First-principles data

Crystal; Space group; System; Method; Remark; Calculated direct band gap [eV]; observed
cotunnite-type barium chloride; -; -; PBEsol+D3; -; 5.172; -
alpha-MgCl2; R-3m; sheet, 2 layers; GLLB-SC; -; 10.13; bulk MgCl2 (R-3m): band gap 9.2 eV
In2AlP2Sb; Imm2; -; PBE0@PBE; -; 1.666; -
chalcopyrite silver gallium selenide; -; -; DFT (PBEsol); -; 0.195; band gap 1.83 eV
ordered W0.5Mo0.5O3; Pm; -; PBE0@PBE; -; 4.566; -
ordered Cd0.25Zn0.75S; -; (11-20)-cut slab, thickness t ≈ 8 Å (ordered-cell indices), O substitution at the outermost S sites; HSE06@PBE; -; 3.071; -
Ca2NBr; R-3m; (11-20) surface, 3.7 Å film; HSE06@PBE; -; 1.956; -
titanium dioxide-B; -; (001) surface, 12.5 Å thick film; revPBE; -; 2.765; bulk TiO2 (anatase, I41/amd): smallest direct gap 3.5 eV
carbon (C); Fd-3m; (111) surface, hydrogen-terminated film, 10.3 Å thick; HSE06@PBE; -; 3.463; bulk C (diamond, Fd-3m): smallest direct gap 7.3 eV (298 K)
Al5As4Sb; R3m; (11-20) surface, 8.2 Å film; HSE06 hybrid DFT; -; 1.890; -
1T-tin diselenide; -; 2D sheet, thickness 1 layer; HSE06 hybrid DFT; -; 1.797; bulk SnSe2 (P-3m1): smallest direct gap 1.62 eV (optical measurement)
ZnPS3; C2/m; 2D sheet, thickness 1 layer; PBEsol+D3; -; 2.553; -
GaAl2Bi3; Imm2; (010) surface, 20.2 Å thick film; rev-vdW-DF2; doubtful: the gap is so narrow that the bands may be crossed or inverted; 0.028; -
yttrium oxyiodide (YOI); P4/nmm; 2D sheet, layer count 2; HSE06@PBE; -; 4.858; -
ordered Mg0.25Zn0.75O; P3m1; (11-20) surface, 4.8 Å thick film; HSE06@PBE; -; 3.698; Mg0.25Zn0.75O (alloy, wurtzite, P63mc): band gap 3.8 eV (film, 300 K, optical absorption)
diamond cubic silicon; Fd-3m; (111) surface, hydrogen-terminated film, 6.3 Å thick; HSEsol; -; 2.703; bulk Si (diamond, Fd-3m): smallest direct gap 3.4 eV (approximate)
zinc-blende indium phosphide; F-43m; -; HSE06@PBE; -; 1.335; band gap 1.42 eV (Varshni fit to 0 K)
ordered Ta0.5Nb0.5P; Pc; (010) surface, 14.1 Å thick film; optB88-vdW; doubtful: the gap is so narrow that the bands may be crossed or inverted; 0.153; -
HfSSe; P3m1; sheet, 5 layers; HSE06@PBE; -; 2.479; -
magnesium metagermanate (MgGeO3); C2/m; (001) surface, 6.2 Å thick film; DFT (PBEsol); -; 2.966; bulk MgGeO3 (Pbca): optical gap 5.68 eV (polycrystal, 295 K, diffuse reflectance)
AlInGaPSb2; C222_1; -; PBE0@PBE; -; 1.405; -
In2AlNP2; P3m1; (11-20) surface, 7.7 Å thick film; HSE06 hybrid DFT; -; 1.644; -
CdHgZnS3; P3m1; (11-20) surface, 8.0 Å thick film; HSE06@PBE; -; 2.425; -
SnSi2Ge3; I-4m2; (100) surface, hydrogen-terminated film, 4.0 Å thick; PBE0@PBE; -; 2.858; -
MoSeTe; C2/m; 2D sheet, layer count 2; DFT-LDA; -; 1.015; -
ordered Hf0.5Zr0.5O2; Pmmn; (100) surface, 3.6 Å thick film; HSE06@PBE; -; 5.568; -
SrPbCl4; R-3m; (11-20) surface, 10.0 Å thick film; PBE0@PBE; -; 6.001; -
ilmenite-type cadmium metastannate; -; -; DFT-LDA; -; 1.222; band gap 3.07 eV (ilmenite)
wurtzite CdTe; P63mc; (11-20) surface, 13.8 Å film; HSE06@PBE; -; 2.074; CdTe (P63mc): band gap 1.47 eV (film, UV-Vis absorption)
sodium yttrium fluoride (NaYF4); -; (11-20)-cut slab, parent-cubic {110} orientation, with a thickness of about 8 Å; HSEsol; -; 7.949; -
Sr2HfZrO6; P21/c; (001) surface, 8.8 Å film; DFT (PBEsol); -; 3.546; -
SrBiSbO6; P312; (11-20) surface, 8.2 Å thick film; PBE+D3(BJ); -; 0.939; -